Q: What does HSE06+D3(BJ) give for C11H15CuCl2N2O2 (P1) (pressure: 1 GPa)?
A: The calculated direct gap E_g,dir is 1.527 eV and the directionally averaged hole effective mass (harmonic mean) is 3.427 m_0.

Q: What does r²SCAN give for YbCo2Ga2 (I4/mmm) (-3% biaxial strain in the (001) plane) (remark: doubtful: the average over energy may be far from the value at the Fermi level itself, and can even change the other way)?
A: The electronic DOS in a window of about ±0.2 eV centered on the Fermi energy is 1.868 states/eV per atom.

Q: What does HSE give for Cs2Cd2AsBi (P4mm) (remark: doubtful)?
A: The calculated E_gap is 0.35 eV.

Q: What does LDA give for AlVO3 (C2/m) (↑↑ spin arrangement)?
A: The magnetic moment is 0.39 μ_B/atom.

Task: estimate the LDA (VWN) result for MnPd2In (Fm-3m) (+3% biaxial strain in the (001) plane).
Answer: electronic DOS in a window of about ±0.2 eV centered on the Fermi energy 0.555 states/eV per atom, average Fermi velocity 5.670 10⁵ m/s, degree of spin polarisation around E_F -31.00 % and maximum local spin moment 3.818 μ_B
When unstrained MnPd2In (Fm-3m) is measured, the ordered moment is 4.3 μB (powder, for Mn, neutron diffraction).

Q: What does LDA give for Nb3VAu2 (C2/m)?
A: The electronic DOS in a window of about ±0.4 eV centered on the Fermi energy is 0.749 states/eV per atom.

Q: What does r²SCAN give for LaFe (Cmcm) (lattice fixed to that of LaPd)?
A: The ⟨d_NN⟩ is 2.723 Å and the ⟨d⟩ from the Fe site to its 9 NNs is 3.031 Å.

Task: estimate the GGA-PBEsol result for Mg2Ge2S3Se (R-3m).
Answer: directionally averaged hole effective mass (harmonic mean) 0.441 m_0

Q: What does HSE give for CrCo2PdN (P4/mmm)?
A: The calculated E_gap is 0.00 eV.

Task: estimate the r2SCAN+rVV10 result for Ru4Ni5 (I4/mmm).
Answer: volume 11.8 Å³ per atom

Task: estimate the GGA-PBEsol result for Cu2ZnIn2S5 (Cm).
Answer: cell parameter a 20.13 Å, b lattice parameter 3.884 Å, c-axis lattice parameter 5.442 Å, ρ 4.722 g/cm³, ⟨d_NN⟩ 2.317 Å and cell angle beta (conventional cell) 105.7 degrees

Q: What does PBEsol+DMFT give for TaV2Si6 (C222)?
A: The maximum long-time d-shell magnetic moment in the paramagnetic phase is 0.212 μ_B, the largest equal-time local magnetic moment of any d shell is 1.840 μ_B and the ratio of the quasiparticle effective mass to the band mass is 1.166.